Calculated properties

[HSE06] K3CsCl4 [Pm-3m], +1.6% biaxial strain in the (001) plane, other dimensions held: calculated band-gap energy = 5.7 eV
[PBE] GaInSe2, 2D sheet: unit-cell parameter a = 3.939 angstrom, mean distance to the closest neighbouring atom = 2.592 angstrom, vertical distance between the top and bottom atoms = 5.125 angstrom, shortest center-to-vertex distance in the Ga coordination polyhedron = 2.541 angstrom, maximum distance from Ga to its first-shell neighbors = 2.644 angstrom
[GLLB-SC] Ta2ScYO8 [P2], -0.8% biaxial strain in the (001) plane: hole effective mass mh* harmonically averaged over directions = 3.134 m_0
[PBE+U] TlCoHfF7 [Cmcm]: magnetic moment = 0.3 μB/atom
[PBE] TiZr2HfO8 [Cm], +2.25% uniaxial strain along [100], other dimensions held: strain energy Es = 4.212 meV atom⁻¹, uniaxial stress σ (positive in tension) = 4.592 GPa
[HSE06@PBE] LuF3 (lutetium trifluoride) [P-3c1], +2.4% uniaxial strain along [0001]: calculated band-gap energy = 10.7 eV
[PET-OMat-S (machine-learned potential)] NiPdGeSi [Pmc21], +2.4% uniaxial strain along [100], other dimensions held: strain energy Es = 3.649 meV atom⁻¹, uniaxial stress σ (positive in tension) = 3.367 GPa
[GW (G0W0 from PBE)] PbBr2 (lead(II) bromide) [P-3m1]: calculated band-gap energy = 3.5 eV [expt.: PbBr2 (Pnma): band gap = 4.1 eV (8 K, two-photon excitation spectroscopy)]
[PBEsol] rock-salt LiCl [Fm-3m], +3% biaxial strain in the (110) plane (remark: doubtful): hole effective mass mh* harmonically averaged over directions = 1.102 m_0
[PBE] Al10Mn2Tm [Cmcm]: average volume per atom = 16 A^3/atom
[PBEsol] Zn6SeS2Te3 [P31m], -1.6% biaxial strain in the (0001) plane: unit-cell parameter a = 6.933 angstrom, lattice parameter c = 6.753 angstrom, density ρ = 5.425 g/cm3, mean distance to the closest neighbouring atom = 2.404 angstrom, shortest center-to-vertex distance in the Zn coordination polyhedron = 2.309 angstrom, maximum distance from Zn to its first-shell neighbors = 2.623 angstrom
[PBE] NbTaK2O6 [P4/mmm] (remark: doubtful): electron band mass = 0.39 m_0
[rev-vdW-DF2] Mo2W2Se3Te5 [P3m1], -1.6% biaxial strain in the (0001) plane (remark: doubtful): hole effective mass mh* harmonically averaged over directions = 0.764 m_0
[MACE-MPA-0 (machine-learned potential)] Au6PdPt [P4/mmm], -1.2% biaxial strain in the (001) plane: strain energy Es = 1.721 meV atom⁻¹, average in-plane stress (tensile positive) = -1.374 GPa
[CHGNet 0.3.0 (machine-learned potential)] MnCdTe2 [Cmmm], -2% biaxial strain in the (100) plane: strain energy Es = 4.273 meV atom⁻¹, average in-plane stress (tensile positive) = -1.308 GPa
[PBEsol] NbTa3C4 [Pmm2], +1.5% uniaxial strain along [001], other dimensions held: electronic density of states near the Fermi level (within about 0.2 eV) = 0.869 states/eV per atom
[MACE-MPA-0 (machine-learned potential)] Pd3CoGe2Si2 [Pm]: average volume per atom = 15 A^3/atom
[PBE0] thortveitite-type cadmium pyroarsenate [C2/m]: calculated smallest direct gap = 4.640 eV
[r2SCAN] PbZrBa2O6 [P4/mmm]: average volume per atom = 15 A^3/atom
[LDA] TaBiPb2O6 [R-3]: heat of formation = -2.1 eV atom⁻¹
[WC] Fe7Ge4 [P-6m2]: magnetic moment = 1.2 μB/atom
[RPBE] NbLi6AsO8 [P2], +1% uniaxial strain along [010]: electron band mass = 1.48 m_0
[PBEsol] MoWN2 [P63/mmc], +3% biaxial strain in the (0001) plane: average volume per atom = 10 A^3/atom
[MACE-MPA-0 (machine-learned potential)] Ni4CdZnO8 [F-43m]: lowest optical-branch frequency at the BZ center (negative for an imaginary mode) = -135.1 cm^-1
[LDA] AlCo2Mn [I4/mmm] (remark: doubtful: it includes the strain energy of another functional's geometry): heat of formation = -0.3 eV atom⁻¹ [expt.: AlCo2Mn (alloy, Pm-3m): formation enthalpy = -110.4 kJ/mol (298 K, high-temperature direct synthesis calorimetry)]
[PBE] La2AsF2Cl [P4mm]: electron band mass = 0.25 m_0
[PBE] CrMo2NbN4 [P2/m], +1.5% biaxial strain in the (100) plane: magnetic moment = 0.2 μB/atom
[PBEsol] Al4PSb3 [Pmm2], +2% biaxial strain in the (001) plane (remark: without LO-TO splitting): ω_max(Γ) = 385 cm^-1
[PBEsol] Ti2LaKO6 [I-42m], +3% biaxial strain in the (001) plane: strain energy Es = 21.00 meV atom⁻¹, average in-plane stress (tensile positive) = 9.196 GPa
[LDA] NiMnCoFe3 [P4mm], +2.4% shear strain between [001] and [110] (remark: doubtful): magnetic moment = 0.5 μB/atom
[PBE+U] TaMnCuO4 [P4322]: magnetic moment = 0.0 μB/atom
[rigid-ion Morse (force field)] MgO [Fm-3m]: shear modulus (VRH average) = 101.0 GPa, isotropic Young's modulus in the Voigt–Reuss–Hill (VRH) scheme = 252.5 GPa, C11 = 295.4 GPa, C12 = 105.1 GPa, C44 = 105.1 GPa, Hill-averaged Poisson ratio = 0.250 [expt.: shear modulus = 129.4 GPa (periclase), Young's modulus = 310 GPa (ceramic, 298 K), C11 = 297.1 GPa (rock salt, single crystal, 293 K), C12 = 93 GPa (periclase, single crystal, 298 K), C44 = 155 GPa (cubic, single crystal, 298 K), Poisson's ratio = 0.183 (rock salt, 300 K, Hill average from single-crystal constants, ultrasonic pulse)]